Calculated properties

Within HSE06, Al2Si2O7 (C2/c) (temperature: 300) is found to have a c-axis κl at T = 300 K obtained by solving the BTE at the HSE06 level of 23.09 W/m·K.
PbTi3O7 (P21/m) (temperature: 300) was studied in HSE06, where its c-axis κl at T = 300 K obtained by solving the BTE at the HSE06 level equals 1.67 W/m·K.
Within HSE06, orthorhombic Ga₃BO₆ (Pnma) (temperature: 300) is found to have a c-axis κl at T = 300 K obtained by solving the BTE at the HSE06 level of 5.27 W/m·K.
Cu2HgGeTe2S2 (C2) (temperature: 300) was studied in HSE06, where its c-axis κl at T = 300 K obtained by solving the BTE at the HSE06 level equals 1.81 W/m·K.
CeTh3O8 (R-3m) (temperature: 300) was studied in HSE06, where its c-axis κl at T = 300 K obtained by solving the BTE at the HSE06 level equals 8.93 W/m·K.
Within HSE06, high-temperature BaGeO₃ (temperature: 300) is found to have a c-axis κl at T = 300 K obtained by solving the BTE at the HSE06 level of 1.02 W/m·K.
orthorhombic GeAs₂ (Pbam) (temperature: 300) was studied in HSE06+D3, where its c-axis κl at T = 300 K obtained by solving the BTE at the HSE06 level equals 23.22 W/m·K.
BaTe2O6 (Cmcm) (temperature: 300) was studied in HSE06, where its c-axis κl at T = 300 K obtained by solving the BTE at the HSE06 level equals 1.87 W/m·K.
rhombohedral Zn₄TeSe₃ (R3m) (temperature: 300) was studied in HSE06, where its c-axis κl at T = 300 K obtained by solving the BTE at the HSE06 level equals 9.37 W/m·K.
Within HSE06, monoclinic CaGa₄O₇ (C2/c) (temperature: 300) is found to have a c-axis κl at T = 300 K obtained by solving the BTE at the HSE06 level of 10.66 W/m·K.
β-NaFeO2-type MgSnN₂ (temperature: 300, grain: 1) was studied in HSE06, where its c-axis κl at T = 300 K obtained by solving the BTE at the HSE06 level equals 48.93 W/m·K.
tetragonal CuCd₂GaS₄ (I4̄) (temperature: 300) was studied in HSE06, where its c-axis κl at T = 300 K obtained by solving the BTE at the HSE06 level equals 6.07 W/m·K.
tetragonal Ag₂CuSbS₄ (I4̄) (temperature: 300) was studied in HSE06, where its c-axis κl at T = 300 K obtained by solving the BTE at the HSE06 level equals 0.81 W/m·K.
BaAuO2 (C2/m) (temperature: 300) was studied in HSE06, where its c-axis κl at T = 300 K obtained by solving the BTE at the HSE06 level equals 2.86 W/m·K.
Within HSE06, orthorhombic MgZnPtO₄ (Imma) (temperature: 300) is found to have a c-axis κl at T = 300 K obtained by solving the BTE at the HSE06 level of 26.73 W/m·K.
tetragonal Zn₅OS₄ (I4̄m2) (temperature: 300) was studied in HSE06, where its c-axis κl at T = 300 K obtained by solving the BTE at the HSE06 level equals 12.58 W/m·K.
Within HSE06, trigonal CaAs₂O₆ (P3̄1m) (temperature: 300) is found to have a c-axis κl at T = 300 K obtained by solving the BTE at the HSE06 level of 7.52 W/m·K.
tetragonal AgCuZnSiTe₄ (I4̄) (temperature: 300) was studied in HSE06, where its c-axis κl at T = 300 K obtained by solving the BTE at the HSE06 level equals 2.92 W/m·K.
Within HSE06, Cs2Zn3SnP4 (Cm) (temperature: 300) is found to have a c-axis κl at T = 300 K obtained by solving the BTE at the HSE06 level of 1.65 W/m·K.
Within HSE06+D3, rhombohedral Bi₂GeTe₄ (R3̄m) (temperature: 300) is found to have a c-axis κl at T = 300 K obtained by solving the BTE at the HSE06 level of 0.88 W/m·K. In the lab, it shows a thermal conductivity of 0.45 W/(m K) (295 K, less the electrons' part, lattice part quoted from Chen et al.).
Within HSE06, monoclinic RuAs₄ (C2/m) (temperature: 300) is found to have a c-axis κl at T = 300 K obtained by solving the BTE at the HSE06 level of 23.64 W/m·K.
monoclinic HfZrS₆ (Pm) (temperature: 300) was studied in HSE06+D3, where its c-axis κl at T = 300 K obtained by solving the BTE at the HSE06 level equals 2.37 W/m·K.
Within HSE06, wurtsalt ZnZrN₂ (temperature: 300) is found to have a c-axis κl at T = 300 K obtained by solving the BTE at the HSE06 level of 8.90 W/m·K.
Within HSE06, rhombohedral ZnInGaO₄ (R3m) (temperature: 300, grain: 20) is found to have a c-axis κl at T = 300 K obtained by solving the BTE at the HSE06 level of 17.58 W/m·K.
olivine-type CaYGaO₄ (temperature: 300) was studied in HSE06, where its c-axis κl at T = 300 K obtained by solving the BTE at the HSE06 level equals 9.43 W/m·K.
chalcopyrite CuGaS₂ (temperature: 300) was studied in HSE06, where its c-axis κl at T = 300 K obtained by solving the BTE at the HSE06 level equals 10.18 W/m·K. As measured, it has a thermal conductivity of 9.3 W/(m K) (295 K).
rhombohedral Li₄OsH₆ (R3̄c) (temperature: 300) was studied in HSE06, where its c-axis κl at T = 300 K obtained by solving the BTE at the HSE06 level equals 5.34 W/m·K.
orthorhombic Si₂Se (Cmcm) (temperature: 300) was studied in HSE06+D3, where its c-axis κl at T = 300 K obtained by solving the BTE at the HSE06 level equals 26.84 W/m·K.
zinc-blende BePo (temperature: 300) was studied in HSE06, where its c-axis κl at T = 300 K obtained by solving the BTE at the HSE06 level equals 57.24 W/m·K.
Within HSE06, ilmenite-type MgGeO₃ (temperature: 300, grain: 20) is found to have a c-axis κl at T = 300 K obtained by solving the BTE at the HSE06 level of 13.92 W/m·K.
LiNbO3-type ZnSnO₃ (temperature: 300) was studied in HSE06, where its c-axis κl at T = 300 K obtained by solving the BTE at the HSE06 level equals 8.33 W/m·K.
Within HSE06, trigonal Ra₅Ta₄O₁₅ (P3̄m1) (temperature: 300) is found to have a c-axis κl at T = 300 K obtained by solving the BTE at the HSE06 level of 1.77 W/m·K.